Calculated properties

crystal & symmetry & case & lab value & functional & remark & result \\
\hline
zincblende aluminium arsenide & F$\bar{4}$3m & - & volume = 22.67 Å³/atom (diffraction) & GFN1-xTB (tight binding) & - & average volume per atom 21.7 Å³ per atom \\
monoclinic ordered Sn$_{0.25}$Ge$_{0.125}$Si$_{0.625}$ & Pm & - & - & GGA-PBE & - & density 3.849 g/cm^3; ⟨d$_{NN}$⟩ 2.424 Å; unit-cell parameter a 5.806 Å; cell length b 4.091 Å; unit-cell parameter c 8.183 Å; β angle of the conventional unit cell 90.05 degrees \\
cobalt disilicide & - & slab cut parallel to the (110) plane, ≈11 Å thick, Si → Cu substitution at the outermost Si sites & - & GGA-PBEsol & - & workfunction 4.71 eV \\
TiAl3-type VPt$_{3}$(100) & - & 7.7-Å-thick slab & - & GGA-PBEsol & - & workfunction 5.20 eV \\
trigonal Ti$_{2}$InN$_{3}$ & P$\bar{3}$m1 & neutral In-on-Ti antisite (In$_{\mathrm{Ti}}$), 24-atom supercell & - & GGA-PBEsol & - & electronic density of states near the Fermi level (within about 0.4 eV) 0.278 states/eV per atom \\
tetragonal zirconium(IV) silicate(100) & I$\bar{4}$m2 & 3.8-Å-thick slab & - & GGA-PBE & - & calculated lowest direct band-gap energy E$_{dir}$ 3.995 eV \\
tetragonal zinc tin antimonide & I$\bar{4}$2d & Ga incorporated on the Sn sublattice (Ga$_{\mathrm{Sn}}$), substitution level 1/8 & - & PET-OMat-S (machine-learned potential) & - & ΔE$_{sub}$ -0.05 eV \\
monoclinic bismuth(III) bromide & C2/m & two-dimensional structure, number of layers: 1 & - & PBE+D3(BJ) & - & ⟨d$_{NN}$⟩ 2.889 Å; thickness excluding van der Waals radii 3.357 Å; unit-cell parameter a 7.149 Å \\
monoclinic Co$_{2}$CuAu$_{3}$In$_{6}$ & P2/m & - & - & WC & doubtful: it includes the strain energy of another functional's geometry & alloy formation enthalpy from the Cmmm parent compounds CoAuIn$_{2}$ and CuAuIn$_{2}$ -9.903 meV per atom \\
tetragonal Sr$_{2}$ZrTiO$_{6}$(100) & I4/m & 11.4-Å-thick slab & - & GGA-PBE & - & ⟨d$_{NN}$⟩ 2.057 Å; distance between the top and bottom atomic planes of the slab 10.53 Å; separation of the closest pair of atoms 1.772 Å \\
monoclinic Bi$_{2}$Sb$_{2}$Se$_{3}$STe$_{2}$ & Pm & two-dimensional structure, number of layers: 1 & - & PBE+D3(BJ) & - & ⟨d$_{NN}$⟩ 2.841 Å; thickness excluding van der Waals radii 7.292 Å; unit-cell parameter a 4.114 Å; cell length b 7.124 Å \\
orthorhombic barium dichloride & Pnma & - & - & PBE0@PBE & - & calculated band-gap energy 7.14 eV \\
Li2TaNbO6 & R3 & - & - & GGA-PBE & - & unit-cell parameter a 5.250 Å; unit-cell parameter c 14.47 Å \\
cubic Ge$_{5}$C$_{3}$ & P$\bar{4}$3m & - & - & GFN1-xTB (tight binding) & - & polycrystalline Poisson's ratio ν (Hill average) 0.267; Vickers hardness H$_{V}$ from an empirical formula 10.04 GPa; isotropic aggregate V$_{P}$ 6.219 km s⁻¹; shear sound speed (polycrystalline) 3.506 km s⁻¹; Debye temperature from elastic constants 467.6 K \\
corundum-type diindium trioxide & - & - & optical gap = 3.08 eV (rhombohedral (corundum-type), from the matched diffraction card and hexagonal indexing, powder, UV-visible absorption) & HSEsol & - & calculated band-gap energy 2.34 eV \\
As1 Bi1 Cl8 Tl2 & #71 & - & - & GGA-PBEsol & doubtful: the cell and its end members may not have kept one structure & alloy formation enthalpy from the Cmmm parent compounds TlBiCl$_{4}$ and TlAsCl$_{4}$ -0.249 meV per atom \\